Computed values

[PBEsol+U] HfSiO₄ (Cmmm): hole conductivity effective mass (directional harmonic mean) = 1.649 m_0
[LDA] ordered Sc₀.₈In₀.₂N (R3̄m): hole conductivity effective mass (directional harmonic mean) = 0.376 m_0
[LDA] ordered Sn₀.₅Ge₀.₅S (Cmc2₁): hole conductivity effective mass (directional harmonic mean) = 0.263 m_0
[LDA] ordered W₀.₅Mo₀.₅O₃ (Amm2), uniaxially strained by -1.5% along [010] (remark: doubtful): hole conductivity effective mass (directional harmonic mean) = 1.516 m_0
[GGA-PBEsol] brannerite-type CdV₂O₆, under biaxial strain of +3% in the (010) plane: hole conductivity effective mass (directional harmonic mean) = 1.248 m_0, strain energy Es = 6.489 meV per atom, mean biaxial stress (tension positive) = 2.635 GPa
[LDA] MgSnO2 (P4mm), at 2 GPa: hole conductivity effective mass (directional harmonic mean) = 0.843 m_0
[rev-vdW-DF2] Al₅BN₆ (P3m1): hole conductivity effective mass (directional harmonic mean) = 0.830 m_0
[GGA-PBEsol] Ba₂SrSi₆N₂O₁₂ (P3), 3 GPa: hole conductivity effective mass (directional harmonic mean) = 1.960 m_0
[GGA-PBEsol] K2RbBiCl6 (Fm-3m), at 3 GPa: hole conductivity effective mass (directional harmonic mean) = 0.699 m_0
[PW91] Sn₂CO₆ (C222) (remark: doubtful): hole conductivity effective mass (directional harmonic mean) = 5.084 m_0
[TASK] InAlS3 (Cm), -3% uniaxial strain along [010]: hole conductivity effective mass (directional harmonic mean) = 0.624 m_0
[GGA-PBEsol] pyrophanite (MnTiO₃) (R3̄): hole conductivity effective mass (directional harmonic mean) = 2.275 m_0, maximum site-projected spin moment = 4.139 μB [expt.: ordered moment = 4.55 μB (powder, for Mn, 4.2 K, neutron diffraction)]